Calculated properties

Q: What does r²SCAN give for Mg2Si in P4/nmm?
A: The calculated bandgap energy is 0.0 eV.
Measurements on Mg2Si (cubic, Fm-3m) find a band gap of 0.77 eV.

Q: What does mBEEF give for Ga2S3 in Pbcn?
A: The calculated bandgap energy is 1.1 eV.
In experiments on Ga2S3 (Cc), the band gap is 3.4 eV.

Task: estimate the r²SCAN+rVV10 result for rhombohedral CaO6Sc2Zr in No. 148.
Answer: CBM effective mass 1.58 m0

Q: What does r²SCAN give for rhombohedral Mg2Mn3STe4 in No. 160 (remark: not the ground state)?
A: The CBM effective mass is 0.18 m0.

Task: estimate the DD-RSH-CAM result for trigonal CaMg2N2 (calcium magnesium nitride) in No. 164 (-2.25% [0001] uniaxial strain).
Answer: calculated bandgap energy 3.7 eV
Experiment gives unstrained CaMg2N2 (trigonal P-3m1) a band gap of 3.2 eV (powder, 300 K, diffuse reflectance).

Q: What does MS-B86bl give for tetragonal GeMn2Pd in No. 123?
A: The E_form is -0.3 eV per atom.

Q: What does r²SCAN-L give for cubic CoInZnZr in No. 216?
A: The V/N is 16 Å³/atom.

Q: What does rev-vdW-DF2 give for tetragonal In7PSb6 in No. 119 (remark: doubtful: it includes the strain energy of another functional's geometry)?
A: The E_form is -0.1 eV per atom.

Task: estimate the MS-B86bl result for tetragonal PbPd7 in No. 139.
Answer: E_form -0.1 eV per atom

Task: estimate the GGA-PBEsol result for Ca2SnSeS2 in C2.
Answer: directionally averaged hole effective mass (harmonic mean) 0.259 m0, G_VRH 33.02 GPa, isotropic Young's modulus in the Voigt–Reuss–Hill (VRH) scheme 83.28 GPa, highest phonon frequency at q = 0 for the cell used in the calculation 236.6 cm-1, mixing enthalpy with respect to Immm Ca2SnS3 and Immm Ca2SnSe3 7.500 meV per atom and Poisson's ratio νH in the Hill approximation 0.261

Q: What does r²SCAN give for tetragonal As3Hf2S in No. 99?
A: The electronic DOS in a window of about ±0.2 eV centered on the Fermi energy is 0.172 states/eV per atom, the intraband plasma frequency ωp (isotropic average) is 5.218 eV, the free-carrier plasma energy in the ab plane is 6.340 eV, the c-axis Drude plasma frequency is 1.135 eV, the ⟨ρλ⟩ (orientational average) is 20.16 10⁻¹⁶ Ω m² and the bulk resistivity × MFP, basal plane is 13.78 10⁻¹⁶ Ω m².

Q: What does GGA-PBEsol give for hexagonal AlInZn3 in No. 186?
A: The V/N is 17 Å³/atom.

Task: estimate the r²SCAN result for tetragonal CaGeNiSi2 in No. 107.
Answer: lowest Γ-point phonon frequency excluding acoustic modes (imaginary reported as negative) 120.5 cm-1

Task: estimate the rVV10 result for monoclinic Ca2Cl6Pb in No. 12 (remark: without LO-TO splitting).
Answer: top zone-centre optical mode 230 cm-1

Task: estimate the r²SCAN+rVV10 result for orthorhombic Cu2Mg2O5Zn in No. 44.
Answer: V/N 12 Å³/atom

Task: estimate the rVV10 result for SrGaB2S6 in R-3.
Answer: electronic DOS in a window of about ±0.4 eV centered on the Fermi energy 0.652 states/eV per atom